DFT results

AuGaO<sub>2</sub> (space group R-3m, #166), temperature: 300, grain: 50 by Boltzmann equation in r2SCAN => average lattice thermal conductivity at 300 K from the Boltzmann transport equation with r2SCAN 22.77 W/(m K), smallest principal value of the lattice thermal conductivity tensor at 300 K from the Boltzmann transport equation with r²SCAN 20.15 W/(m K), ratio of κ<sub>L</sub> in the most conductive direction to that in the least conductive at 300 K (Boltzmann transport, r²SCAN) 1.39, ⟨Γ/ω⟩ (phonon BTE, r2SCAN, 300 K) 1.39 %, coherence fraction κ<sub>C</sub>/(κ<sub>P</sub> + κ<sub>C</sub>) at 300 K from r2SCAN BTE calculations 0.71 %, mean phonon thermal conductivity κ<sub>ph</sub> at 300 K and 50 nm grain size calculated with the r2SCAN functional 10.5 W/(m K)
cristobalite-type BPO<sub>4</sub> (space group I-4, #82), temperature: 300 by Boltzmann equation in r2SCAN => average lattice thermal conductivity at 300 K from the Boltzmann transport equation with r2SCAN 54.66 W/(m K), lowest directional κ<sub>L</sub> at 300 K (r2SCAN) 49.1 W/(m K), ratio of κ<sub>L</sub> in the most conductive direction to that in the least conductive at 300 K (Boltzmann transport, r²SCAN) 1.17, ⟨Γ/ω⟩ (phonon BTE, r2SCAN, 300 K) 0.60 %, coherence fraction κ<sub>C</sub>/(κ<sub>P</sub> + κ<sub>C</sub>) at 300 K from r2SCAN BTE calculations 0.00 %
PdPtSe<sub>2</sub> (space group P4<sub>2</sub>/m, #84), temperature: 300, grain: 50 by Boltzmann equation in r2SCAN (remark: without scattering by electrons) => average lattice thermal conductivity at 300 K from the Boltzmann transport equation with r2SCAN 11.38 W/(m K), smallest principal value of the lattice thermal conductivity tensor at 300 K from the Boltzmann transport equation with r²SCAN 10.59 W/(m K), ratio of κ<sub>L</sub> in the most conductive direction to that in the least conductive at 300 K (Boltzmann transport, r²SCAN) 1.11, mean phonon thermal conductivity κ<sub>ph</sub> at 300 K and 50 nm grain size calculated with the r2SCAN functional 3.6 W/(m K)
zincblende MgSe, temperature: 300 by Boltzmann equation in r2SCAN+rVV10 => average lattice thermal conductivity at 300 K from the Boltzmann transport equation with r2SCAN 25.37 W/(m K), smallest principal value of the lattice thermal conductivity tensor at 300 K from r²SCAN with van der Waals interactions 25.4 W/(m K), ratio of κ<sub>L</sub> in the most conductive direction to that in the least conductive at 300 K (Boltzmann transport, r²SCAN) 1.00, ⟨Γ/ω⟩ (phonon BTE, r2SCAN, 300 K) 0.69 %, coherence fraction κ<sub>C</sub>/(κ<sub>P</sub> + κ<sub>C</sub>) at 300 K from r2SCAN BTE calculations 0.69 %
GeSiO4 (space group Cmmm), temperature: 300, grain: 20 by Boltzmann equation in r2SCAN => average lattice thermal conductivity at 300 K from the Boltzmann transport equation with r2SCAN 53.98 W/(m K), smallest principal value of the lattice thermal conductivity tensor at 300 K from the Boltzmann transport equation with r²SCAN 42.76 W/(m K), ratio of κ<sub>L</sub> in the most conductive direction to that in the least conductive at 300 K (Boltzmann transport, r²SCAN) 1.64, ⟨Γ/ω⟩ (phonon BTE, r2SCAN, 300 K) 0.70 %, coherence fraction κ<sub>C</sub>/(κ<sub>P</sub> + κ<sub>C</sub>) at 300 K from r2SCAN BTE calculations 1.00 %, mean phonon thermal conductivity κ<sub>ph</sub> at 300 K and 20 nm grain size calculated with the r2SCAN functional 15.1 W/(m K)
HfGeO<sub>4</sub> (space group Cmmm, #65), temperature: 300 by Boltzmann equation in r2SCAN => average lattice thermal conductivity at 300 K from the Boltzmann transport equation with r2SCAN 20.96 W/(m K), lowest directional κ<sub>L</sub> at 300 K (r2SCAN) 16.8 W/(m K), ratio of κ<sub>L</sub> in the most conductive direction to that in the least conductive at 300 K (Boltzmann transport, r²SCAN) 1.50, ⟨Γ/ω⟩ (phonon BTE, r2SCAN, 300 K) 1.87 %, coherence fraction κ<sub>C</sub>/(κ<sub>P</sub> + κ<sub>C</sub>) at 300 K from r2SCAN BTE calculations 1.58 %
CuGe<sub>2</sub>O<sub>5</sub> (space group Pmma, #51), temperature: 300 by Boltzmann equation in r2SCAN+rVV10 (remark: without scattering by spins) => average lattice thermal conductivity at 300 K from the Boltzmann transport equation with r2SCAN 11.91 W/(m K), lowest directional κ<sub>L</sub> at 300 K (r2SCAN) 2.99 W/(m K), maximum-to-minimum directional phonon thermal conductivity ratio at 300 K from the r²SCAN functional 9.3
In4Se3 (space group Pnnm), temperature: 300 by Boltzmann equation in r2SCAN+rVV10 => average lattice thermal conductivity at 300 K from the Boltzmann transport equation with r2SCAN 0.84 W/(m K), smallest principal value of the lattice thermal conductivity tensor at 300 K from the Boltzmann transport equation with r²SCAN 0.55 W/(m K), ratio of κ<sub>L</sub> in the most conductive direction to that in the least conductive at 300 K (Boltzmann transport, r²SCAN) 2.26, ⟨Γ/ω⟩ (phonon BTE, r2SCAN, 300 K) 3.63 %, coherence fraction κ<sub>C</sub>/(κ<sub>P</sub> + κ<sub>C</sub>) at 300 K from r2SCAN BTE calculations 15.73 % [experiment: thermal conductivity 0.84 W/(m K) (polycrystal, 323 K, less the electrons' part, laser flash)]
BiThNSe<sub>2</sub> (space group P4/nmm, #129), temperature: 300 by Boltzmann equation in r2SCAN+rVV10 => average lattice thermal conductivity at 300 K from the Boltzmann transport equation with r2SCAN 3.92 W/(m K), smallest principal value of the lattice thermal conductivity tensor at 300 K from the Boltzmann transport equation with r²SCAN 0.58 W/(m K), ratio of κ<sub>L</sub> in the most conductive direction to that in the least conductive at 300 K (Boltzmann transport, r²SCAN) 9.67, ⟨Γ/ω⟩ (phonon BTE, r2SCAN, 300 K) 2.83 %, coherence fraction κ<sub>C</sub>/(κ<sub>P</sub> + κ<sub>C</sub>) at 300 K from r2SCAN BTE calculations 4.37 %
TlLa<sub>2</sub>TaMo<sub>2</sub>O<sub>12</sub> (space group P-1, #2), temperature: 300 by Boltzmann equation in r2SCAN => average lattice thermal conductivity at 300 K from the Boltzmann transport equation with r2SCAN 0.79 W/(m K), smallest principal value of the lattice thermal conductivity tensor at 300 K from the Boltzmann transport equation with r²SCAN 0.54 W/(m K), ratio of κ<sub>L</sub> in the most conductive direction to that in the least conductive at 300 K (Boltzmann transport, r²SCAN) 1.86, mean relative phonon linewidth at 300 K (r2SCAN) 5.9 %, coherence fraction κ<sub>C</sub>/(κ<sub>P</sub> + κ<sub>C</sub>) at 300 K from r2SCAN BTE calculations 59.76 %
PtGa<sub>2</sub>V<sub>2</sub>Te<sub>7</sub> (space group P6<sub>3</sub>/mmc, #194) by Boltzmann equation in r2SCAN+D4 (remark: without scattering by spins) => average lattice thermal conductivity at 300 K from the Boltzmann transport equation with r2SCAN 8.61 W/(m K)
ScSiSe<sub>3</sub> (space group R-3, #148), temperature: 300 by Boltzmann equation in r2SCAN+rVV10 => average lattice thermal conductivity at 300 K from the Boltzmann transport equation with r2SCAN 7.62 W/(m K), smallest principal value of the lattice thermal conductivity tensor at 300 K from the Boltzmann transport equation with r²SCAN 1.64 W/(m K), ratio of κ<sub>L</sub> in the most conductive direction to that in the least conductive at 300 K (Boltzmann transport, r²SCAN) 6.45, ⟨Γ/ω⟩ (phonon BTE, r2SCAN, 300 K) 0.94 %, coherence fraction κ<sub>C</sub>/(κ<sub>P</sub> + κ<sub>C</sub>) at 300 K from r2SCAN BTE calculations 1.58 %
Sr<sub>5</sub>Al<sub>2</sub>Sb<sub>6</sub> (space group Pbam, #55), temperature: 300 by Boltzmann equation in r2SCAN+rVV10 => average lattice thermal conductivity at 300 K from the Boltzmann transport equation with r2SCAN 1.89 W/(m K), smallest principal value of the lattice thermal conductivity tensor at 300 K from the Boltzmann transport equation with r²SCAN 1.44 W/(m K), ratio of κ<sub>L</sub> in the most conductive direction to that in the least conductive at 300 K (Boltzmann transport, r²SCAN) 1.76, ⟨Γ/ω⟩ (phonon BTE, r2SCAN, 300 K) 1.40 %, coherence fraction κ<sub>C</sub>/(κ<sub>P</sub> + κ<sub>C</sub>) at 300 K from r2SCAN BTE calculations 9.62 % [experiment: Sr5Al2Sb6 (Pnma): thermal conductivity 0.882 W/(m K) (polycrystal, 317 K, less the electrons' part)]
ordered Ga<sub>0.5</sub>Al<sub>0.5</sub>N (space group R3m, #160), temperature: 300, grain: 20 by Boltzmann equation in r2SCAN => average lattice thermal conductivity at 300 K from the Boltzmann transport equation with r2SCAN 154.85 W/(m K), smallest principal value of the lattice thermal conductivity tensor at 300 K from the Boltzmann transport equation with r²SCAN 122.25 W/(m K), ratio of κ<sub>L</sub> in the most conductive direction to that in the least conductive at 300 K (Boltzmann transport, r²SCAN) 1.40, ⟨Γ/ω⟩ (phonon BTE, r2SCAN, 300 K) 0.31 %, coherence fraction κ<sub>C</sub>/(κ<sub>P</sub> + κ<sub>C</sub>) at 300 K from r2SCAN BTE calculations 0.36 %, mean phonon thermal conductivity κ<sub>ph</sub> at 300 K and 20 nm grain size calculated with the r2SCAN functional 20.1 W/(m K)
LiBe2AlS4 (space group I-4), temperature: 300 by Boltzmann equation in r2SCAN => average lattice thermal conductivity at 300 K from the Boltzmann transport equation with r2SCAN 37.95 W/(m K), lowest directional κ<sub>L</sub> at 300 K (r2SCAN) 35.2 W/(m K), ratio of κ<sub>L</sub> in the most conductive direction to that in the least conductive at 300 K (Boltzmann transport, r²SCAN) 1.12, ⟨Γ/ω⟩ (phonon BTE, r2SCAN, 300 K) 0.54 %, coherence fraction κ<sub>C</sub>/(κ<sub>P</sub> + κ<sub>C</sub>) at 300 K from r2SCAN BTE calculations 0.28 %
BaCdPF (space group P4/nmm, #129), temperature: 300 by Boltzmann equation in r2SCAN => average lattice thermal conductivity at 300 K from the Boltzmann transport equation with r2SCAN 4.29 W/(m K), lowest directional κ<sub>L</sub> at 300 K (r2SCAN) 2.86 W/(m K), maximum-to-minimum directional phonon thermal conductivity ratio at 300 K from the r²SCAN functional 1.7, mean relative phonon linewidth at 300 K (r2SCAN) 2.1 %, coherence fraction κ<sub>C</sub>/(κ<sub>P</sub> + κ<sub>C</sub>) at 300 K from r2SCAN BTE calculations 3.19 %